Simulation summary

Al2 Ga2 Ge1 O8 (No. 8), neutral Al vacancy defect (6-fold site), 26-atom simulation cell, with respect to the elemental phases by PBE => formation energy E_f 12.21 eV
Ga2BAsSb2 (Imm2), (100) surface, 5.9 Å film by PBEsol => workfunction 4.75 eV
Br1 Cs2 I5 Li1 Sb1 (No. 6) by PET-OMat-S (machine-learned potential) => cell volume per atom 46.0 Å3/atom
Nb1 S2 Se2 Ta1 (No. 12), isolated sheet, thickness of 2 layers by PBE+D3(BJ) => workfunction 5.00 eV
Ga1 In1 S1 Se1 (No. 186), isolated sheet, 1-layer by RPBE+D3 => calculated VBM–CBM gap 1.50 eV
Ge1 N8 Si4 Zr1 (No. 6) by rev-vdW-DF2 => direction-averaged hole mass m_h (harmonic mean) 1.270 mₑ
Fe1 Ni1 (No. 10), (001)-oriented surface, film thickness 6.2 Å by CHGNet 0.3.0 (machine-learned potential) => γ_surf 1.16 J m⁻²
Ag1 In1, film, in (100) orientation,, ~7 Å thick, indexed on the ordered crystal's axes, outermost In replaced by Bi by LDA => workfunction 4.42 eV
BN (P-6m2), sheet, 3 layers by PW91 => calculated minimum direct band gap 4.529 eV; vs observed: BN (hexagonal (layered), P63/mmc): smallest direct gap 6.42 eV (film, 300 K, photocurrent excitation spectroscopy)
FeAlGaF9 (P3m1) by LDA+U (remark: doubtful: it includes the strain energy of another functional's geometry) => enthalpy of mixing ΔH_mix from the P3̄m1 end members FeAl₂F₉ and FeGa₂F₉ 2.054 meV/atom
HfTi2N3 (P-3m1), (10-10) surface, 7.9 Å film by AM05 => workfunction 3.64 eV
Hf2VRh (P4/mmm) by PBEsol => electronic density of states near the Fermi level (within about 0.2 eV) 1.050 states/eV per atom, avg. Fermi velocity v_F 3.218 10⁵ m/s
Mo1 O8 Pb2 W1 (No. 82) by LAK => heat of formation -2.23 eV per atom
Cd1 Hg1 S1 Se1 (No. 160), (112̄0)-oriented surface, film thickness 4.2 Å by r2SCAN => average nearest-neighbor distance 2.504 angstrom, film thickness measured between the outermost atomic centers 2.697 angstrom, minimum nearest-neighbour distance 2.463 angstrom
B2 CoAl, substitutional Sn impurity at the Al site, substitution level 1/16 by PBE (remark: doubtful) => electronic density of states near the Fermi level (within about 0.4 eV) 0.497 states/eV per atom
KMo3S3 (P63/m), Nb substituting for Mo, 1 in 12 by PBE (remark: doubtful) => total spin moment per cell 0.000 μ_B, highest spin magnetic moment among all atomic sites 0.000 μ_B